Calculated properties

GGA-PBEsol run on SnSiGeC3 [Cm] (remark: doubtful) finished: electron effective mass = 0.31 m0
SCAN run on HfTiO₄ (hafnium titanate) [P2₁/m], (010) surface plane, 3.6-Å-thick slab (remark: doubtful: it includes the strain energy of another functional's geometry) finished: surface energy γ = 0.66 J/m^2
GGA-PBE run on zinc-blende AlP [F-43m], neutral Al interstitial, 54-atom cell (remark: doubtful: the moment doesn't fit the electron count, so bands are partly filled on this k-mesh) finished: theoretical largest gap near EF = 1.044 eV, theoretical energy separation between the highest filled and lowest empty states = 0.000 eV [lab value: undoped AlP (zincblende, F-43m): band gap 2.45 eV (298 K, indirect)]
HSE06@PBE run on Ge₂SSe [Pm], 2D sheet, 1-layer slab finished: theoretical Eg = 1.75 eV [lab value: bulk Ge2SSe (alloy, Pnma): band gap 1.28 eV (optical absorption)]